First-principles data

According to LDA, Br6 K2 Ta1 (Fm3̄m, no. 225) has an electronic DOS in a window of about ±0.2 eV centered on the Fermi energy of 0.924 states/eV per atom.
At the LDA level, Au5 Ta1 (P4/mmm, no. 123) (+1.5% uniaxial strain along [100], other dimensions held) shows an electronic DOS in a window of about ±0.2 eV centered on the Fermi energy of 0.466 states/eV per atom, a strain energy per atom of 3.586 meV/atom and a uniaxial stress σ (positive in tension) of 4.261 GPa.
According to HSE, Cr1 Ge1 Mn2 S6 (R3, no. 146) (+3% uniaxial strain along [0001]) has an electronic DOS in a window of about ±0.2 eV centered on the Fermi energy of 0.160 states/eV per atom, a spin polarisation in the vicinity of the Fermi level of 42.25 % and a maximum local spin moment of 3.821 μB.
According to SG4, TaNbW2 (Pmmm) (+3% biaxial strain in the (001) plane, other dimensions held) has an electronic DOS in a window of about ±0.2 eV centered on the Fermi energy of 0.785 states/eV per atom, an average band velocity magnitude at E_F of 6.062 10⁵ m/s, a strain energy per atom of 47.10 meV/atom and an average in-plane stress (σ_xx + σ_yy)/2 (tensile > 0) of 14.62 GPa.
According to LDA, Mn2AlIn (P4/mmm) has an electronic DOS in a window of about ±0.2 eV centered on the Fermi energy of 0.606 states/eV per atom, an average band velocity magnitude at E_F of 3.836 10⁵ m/s, a spin polarisation in the vicinity of the Fermi level of -38.15 % and a maximum local spin moment of 2.284 μB.
At the MVS level, Ca1 Mn1 P2 W1 (I4̄m2, no. 119) (+2% uniaxial strain along [100]) shows an electronic DOS in a window of about ±0.2 eV centered on the Fermi energy of 0.456 states/eV per atom, a spin polarisation in the vicinity of the Fermi level of -16.00 % and a maximum local spin moment of 3.147 μB.
According to GGA-PBEsol, Co2 Fe1 Ru1 Y4 (Pm, no. 6) (+1.5% biaxial strain in the (010) plane) has an electronic DOS in a window of about ±0.2 eV centered on the Fermi energy of 1.001 states/eV per atom, a spin polarisation in the vicinity of the Fermi level of -33.79 %, a maximum local spin moment of 1.337 μB, a strain energy per atom of 3.679 meV/atom and an average in-plane stress (σ_xx + σ_yy)/2 (tensile > 0) of 1.888 GPa.
At the AM05 level, Hf3Ta2Co2 (C2/m) shows an electronic DOS in a window of about ±0.2 eV centered on the Fermi energy of 0.828 states/eV per atom.
According to BEEF-vdW, Ag3 Au1 La4 (P4/mmm, no. 123) has an electronic DOS in a window of about ±0.2 eV centered on the Fermi energy of 1.177 states/eV per atom.
At the r²SCAN level, C3 Ga2 V5 (R3̄m, no. 166) shows an electronic DOS in a window of about ±0.2 eV centered on the Fermi energy of 0.507 states/eV per atom.
At the PBEsol+SOC level, Mn2 Ni1 Zn3 (P4/mmm, no. 123) shows an electronic DOS in a window of about ±0.2 eV centered on the Fermi energy of 0.658 states/eV per atom, a maximum local spin moment of 2.800 μB and a largest magnitude of the atomic orbital moment μ_L of 0.014 μB.
According to r²SCAN, B3 Ru2 (P6₃/mmc, no. 194) (+3.38% shear strain between [11-20] and [0001]) has an electronic DOS in a window of about ±0.2 eV centered on the Fermi energy of 0.192 states/eV per atom, a strain energy per atom of 6.797 meV/atom and a shear stress of 6.849 GPa.
According to MS-B86bl, Ba1 Ca1 O6 Ru2 (P3m1, no. 156) has an electronic DOS in a window of about ±0.2 eV centered on the Fermi energy of 0.676 states/eV per atom.
At the GGA-PBEsol level, Co1 Cu1 Ni1 (P3m1, no. 156) shows an electronic DOS in a window of about ±0.2 eV centered on the Fermi energy of 1.057 states/eV per atom, an average band velocity magnitude at E_F of 3.010 10⁵ m/s, a spin polarisation in the vicinity of the Fermi level of -67.46 %, a maximum local spin moment of 1.585 μB and an energy difference ΔE with respect to the P4/nmm phase of 47.72 meV/atom.
According to WC, Ba2 Cd1 Zn7 (P4̄m2, no. 115) has an electronic DOS in a window of about ±0.2 eV centered on the Fermi energy of 0.707 states/eV per atom.
According to r²SCAN, Co4 Ni3 (Cm, no. 8) has an electronic DOS in a window of about ±0.2 eV centered on the Fermi energy of 0.890 states/eV per atom, a spin polarisation in the vicinity of the Fermi level of -67.89 % and a maximum local spin moment of 1.927 μB.
According to GGA-PBEsol, gupeiite (triiron silicide) (+1.2% uniaxial strain along [001]) has an electronic DOS in a window of about ±0.2 eV centered on the Fermi energy of 0.902 states/eV per atom, an average band velocity magnitude at E_F of 2.108 10⁵ m/s, a spin polarisation in the vicinity of the Fermi level of 12.43 %, a maximum local spin moment of 2.488 μB, a strain energy per atom of 0.802 meV/atom and a uniaxial stress σ (positive in tension) of 2.032 GPa. Experiment gives unstrained Fe3Si (Fm-3m) an ordered moment of 2.2 μB (for Fe).
According to r²SCAN-L, Ga4 Nb1 Zr1 (P6/mmm, no. 191) has an electronic DOS in a window of about ±0.2 eV centered on the Fermi energy of 0.930 states/eV per atom.
According to WC, NaCl-type lutetium bismuthide (-1.5% uniaxial strain along [001], other dimensions held) has an electronic DOS in a window of about ±0.2 eV centered on the Fermi energy of 0.152 states/eV per atom, an average band velocity magnitude at E_F of 7.713 10⁵ m/s, a strain energy per atom of 3.426 meV/atom and a uniaxial stress σ (positive in tension) of -2.501 GPa.
According to HSE, Co4 Cu1 Pt5 (P4/mmm, no. 123) (+3% biaxial strain in the (001) plane, other dimensions held) has an electronic DOS in a window of about ±0.2 eV centered on the Fermi energy of 0.379 states/eV per atom, a spin polarisation in the vicinity of the Fermi level of -39.22 % and a maximum local spin moment of 2.444 μB.
According to WC, Ba4Pt (Pm-3m) has an electronic DOS in a window of about ±0.2 eV centered on the Fermi energy of 0.787 states/eV per atom.
According to r²SCAN, Cu6 In1 Sn1 (P6̄m2, no. 187) has an electronic DOS in a window of about ±0.2 eV centered on the Fermi energy of 0.297 states/eV per atom.
According to GGA-PBEsol, iridium diboride (IrB₂) (Pmmn, no. 59) (at 15 GPa) has an electronic DOS in a window of about ±0.2 eV centered on the Fermi energy of 0.262 states/eV per atom.
According to r²SCAN, Al1 Ga2 N2 Sb1 (Imm2, no. 44) has an electronic DOS in a window of about ±0.2 eV centered on the Fermi energy of 0.180 states/eV per atom.